Task: estimate the r2SCAN meta-GGA result for K3SiTe3 [C2/m].
Answer: average volume per atom 38 Å3/atom
In experiments on it, the volume is 37.13 Å³/atom (diffraction).

Task: estimate the r2SCAN+D4 result for copper(II) bromide (CuBr2) [P21/c].
Answer: largest atomic magnetic moment 0.49 μB, net magnetization 0.00 T and energy change from FM to the most stable non-FM ordering -7 meV per magnetic atom
When CuBr2 (C2/m) is measured, the ordered moment is 0.39 μB (for Cu, at 1.8 K, by neutron diffraction, on a powder).

Task: estimate the DFT (PBE) result for TiTa2Os2 [I4/mmm].
Answer: average volume per atom 16 Å3/atom

Task: estimate the r2SCAN+U result for K2LiFeF6 [P4/mmm].
Answer: largest atomic magnetic moment 4.03 μB, net magnetization 0.00 T and energy change from FM to the most stable non-FM ordering -49 meV per magnetic atom

Q: What does r2SCAN meta-GGA give for LaPtZn2 [Cmcm] (no spin)?
A: The average volume per atom is 20 Å3/atom.

Task: estimate the r2SCAN meta-GGA result for Gd2CoGa3 [P6/mmm].
Answer: bulk elastic modulus 82 GPa

Task: estimate the r2SCAN meta-GGA result for LiPdS [P4/nmm].
Answer: computed band gap 0.0 eV

Q: What does r2SCAN meta-GGA give for lithium monophosphide (LiP) [Pna21]?
A: The average volume per atom is 19 Å3/atom.
Measurements on LiP (P21/c) find a volume of 15.58 Å³/atom (diffraction).

Q: What does HSE06 hybrid DFT give for K2BaI4 [I-42d]?
A: The computed band gap is 4.9 eV.

Q: What does r2SCAN meta-GGA give for TiNbGe [P4/nmm]?
A: The formation enthalpy is -0.6 eV/atom.

Task: estimate the r2SCAN meta-GGA result for Sc5Ga3 [I4/mcm].
Answer: average volume per atom 20 Å3/atom

Task: estimate the r2SCAN meta-GGA result for Hf2ON2 [P-3m1].
Answer: crystallographic density D_x 11.27 g/cm³, formation energy with respect to competing phases 169 meV atom⁻¹ and cohesive energy E_c 7.37 eV/atom